compound  space group  system  theory  remark  result  expt.
Cs₂HfCdBr₆  P-3m1, no. 164  -  RPBE  without LO-TO splitting  ω_max(Γ) 159 cm^-1  -
MgGa₂O₄  R3m, no. 160  -  HSE06@PBE  -  computed minimum direct band gap 3.945 eV  -
wurtzite AlAs  P6₃mc, no. 186  -  GFN1-xTB (tight binding)  -  atomic volume 21.7 Å3/atom  AlAs (F-43m): volume 22.67 Å³/atom (diffraction)
body-centered tetragonal ZnO  -  +1% biaxial strain in the (001) plane, other dimensions held  DFT-PBE  without LO-TO splitting  ω_max(Γ) 538 cm^-1  unstrained ZnO (P63mc): highest zone-centre phonon 551.7 cm⁻¹ (single crystal, 10 K, inelastic neutron scattering)
ordered KCl₀.₈I₀.₂  R-3m, no. 166  at 1 GPa  DFT-PBEsol  -  atomic volume 31.1 Å3/atom  -
ordered GeS₀.₅Se₀.₅  Pmn2₁, no. 31  -1.5% biaxial strain in the (010) plane  rev-vdW-DF2  -  computed energy gap 0.42 eV  unstrained GeS0.5Se0.5 (alloy, Pnma): band gap 1.38 eV (polarised absorption and photoreflectance)
Co  Fd-3m, no. 227  -  CHGNet 0.3.0 (machine-learned potential)  -  atomic volume 11.4 Å3/atom  Co (Fm-3m): volume 11.17 Å³/atom (diffraction)
MgGeN2  P3m1  -  PET-OMAD-S (machine-learned potential)  -  compression modulus 136 GPa  -
Ba₂TiMnO₆  P4/mmm, no. 123  -  DFT-PBEsol  not the ground state; doubtful: it includes the strain energy of another functional's geometry  formation enthalpy -2.87 eV/atom  -
HfTi3Si4  Pmmm  -  DFT-PBEsol  -  density ρ 6.060 g/cc; mean nearest-neighbour distance 2.621 Å; unit-cell edge length a 3.662 Å; b-axis length 4.273 Å; lattice parameter c 7.609 Å; ⟨dNN⟩ (Hf site, 12-fold coordination) 2.797 Å  -
B2 TiRu  -  at 1.5 GPa  DFT (r2SCAN)  -  D(E) averaged from about 0.2 eV below to about 0.2 eV above EF 0.226 states/eV per atom; average electron speed at the Fermi level 7.492 10⁵ m/s  -
InTe  P6₃/mmc, no. 194  -  HSE06@PBE  -  computed minimum direct band gap 0.843 eV  InTe (P63/mmc): band gap 2.1 eV (film, 1 layer, scanning tunnelling spectroscopy)
FePtNi  P3m1  -1.5% biaxial strain in the (0001) plane  EAM (force field)  -  E_strain 5.917 meV/atom; avg. in-plane stress (+ = tension) -5.372 GPa  -
YNi₄B  P6/mmm, no. 191  -  PET-OMat-S (machine-learned potential)  -  formation enthalpy -0.48 eV/atom  -
3R-MoTe2  R3m  -  optB88-vdW  without LO-TO splitting  ω_max(Γ) 275 cm^-1  MoTe2 (P63/mmc): highest zone-centre phonon 290 cm⁻¹ (micro-Raman)
Pt₃Cd₃Ga₂  Pmm2, no. 25  +1.6% uniaxial strain along [001], other dimensions held  r2SCAN+rVV10  -  D(E) averaged from about 0.2 eV below to about 0.2 eV above EF 0.313 states/eV per atom  -
GeInSb₃Te₇  P3m1, no. 156  on the lattice of GeBiSb3Te7  DFT (r2SCAN)  -  computed energy gap 0.00 eV  -
CoNiAl₂  P4/mmm, no. 123  +3% biaxial strain in the (001) plane, other dimensions held  DFT-PBEsol  -  net magnetization 0.13 Bohr magnetons per atom  -
AuZn4Al5  Cm  -  SCAN  doubtful: it includes the strain energy of another functional's geometry  formation enthalpy -0.06 eV/atom  -
BaS₂  C2/c, no. 15  +2% biaxial strain in the (001) plane  DFT-PBEsol  without LO-TO splitting  ω_max(Γ) 456 cm^-1  BaS2 (C2/c): highest zone-centre phonon 474 cm⁻¹ (nanostructure, Raman)
2H-WSe₂  P6₃/mmc, no. 194  -1.6% biaxial strain in the (0001) plane  HSE06@PBE  -  computed energy gap 1.29 eV  unstrained WSe2 (2H, P63/mmc): band gap 1.2 eV (bulk, indirect)
GdScO₃  Pnma, no. 62  -0.5% biaxial strain in the (001) plane  SevenNet-0 (machine-learned potential)  -  atomic volume 12.7 Å3/atom  unstrained GdScO3 (Pnma): volume 12.47 Å³/atom (diffraction)
ordered In₀.₂₅Ga₀.₇₅Se  P3m1, no. 156  -1.2% uniaxial strain along [11-20]  PBE+D3(BJ)  -  E_strain 0.890 meV/atom; uniaxial stress (+ tensile, − compressive) -0.937 GPa  -
ordered Hf₀.₅Ti₀.₅I₄  P2, no. 3  -  PBE+D3(BJ)  -  mean radius of the first coordination shell around the iodine site 2.809 Å  -